{"compound": "rhombohedral barium calcium fluoride BaCaF4", "space_group": "R-3m, No. 166", "method": "PET-MAD-S 1.6 (machine-learned potential)", "volume [Å3/atom]": 16.6}
{"compound": "monoclinic barium cobalt arsenide BaCo4As6", "space_group": "C2/c, No. 15", "method": "PBE", "volume [Å3/atom]": 17.5}
{"compound": "orthorhombic Te", "space_group": "Pmma, No. 51", "method": "PBE+D3(BJ)", "remark": "doubtful", "volume [Å3/atom]": 31.8, "lab value": "Te (P3121): volume 33.99 Å³/atom (diffraction)"}
{"compound": "tetragonal lithium manganese vanadium fluoride LiMnVF6", "space_group": "P42nm, No. 102", "method": "PBEsol", "volume [Å3/atom]": 11.5, "lab value": "volume 11.72 Å³/atom (293 K, diffraction)"}
{"compound": "ZrTi3O8", "space_group": "P2", "system": "at 5 GPa", "method": "MACE-MPA-0 (machine-learned potential)", "volume [Å3/atom]": 10.8}
{"compound": "Sr2TiNbO6", "space_group": "P4/mmm", "system": "-2% biaxial strain in the (001) plane", "method": "PBE", "volume [Å3/atom]": 12.5}
{"compound": "tetragonal barium chromium antimonide BaCrSb2", "space_group": "I4/mmm, No. 139", "system": "+1.6% [001] uniaxial strain", "method": "PET-OMat-S (machine-learned potential)", "volume [Å3/atom]": 31.4}
{"compound": "hexagonal hafnium sulfide Hf2S", "space_group": "P63/mmc, No. 194", "method": "PBEsol", "volume [Å3/atom]": 18.8}
{"compound": "YLuO3", "space_group": "R-3", "system": "at 4.5 GPa", "method": "PBEsol", "volume [Å3/atom]": 13.3}
{"compound": "Pt3NiGe2Si2", "space_group": "Pm", "system": "+1.2% biaxial strain in the (001) plane", "method": "PET-OMat-S (machine-learned potential)", "volume [Å3/atom]": 15.5}
{"compound": "rhombohedral calcium tin selenide CaSnSe2", "space_group": "R-3m, No. 166", "system": "+0.75% isotropic strain within the (11-20) plane", "method": "SevenNet-l3i5 (machine-learned potential)", "volume [Å3/atom]": 28.2}
{"compound": "simple cubic Sn", "system": "initialized in Pm-3m symmetry", "method": "PET-OMat-S (machine-learned potential)", "volume [Å3/atom]": 29.4, "lab value": "Sn (I41/amd): volume 27.05 Å³/atom (diffraction)"}
{"compound": "thortveitite-type In2Si2O7", "method": "MACE-MPA-0+D3(BJ) (machine-learned potential)", "volume [Å3/atom]": 12.2, "lab value": "volume 11.89 Å³/atom (300 K, diffraction)"}
{"compound": "hexagonal tantalum molybdenum sulfide TaMoS4", "space_group": "P-6m2, No. 187", "system": "-1.2% isotropic strain within the (0001) plane", "method": "PBE+D3(BJ)", "volume [Å3/atom]": 17.7}
{"compound": "tetragonal strontium zirconium tin oxide Sr2ZrSnO6", "space_group": "I4/m, No. 87", "system": "+1.6% [001] uniaxial strain", "method": "rigid-ion Morse (force field)", "volume [Å3/atom]": 13.9}
{"compound": "rhombohedral scandium aluminum nitride Sc3Al2N5", "space_group": "R-3m, No. 166", "method": "PBEsol", "volume [Å3/atom]": 10.0}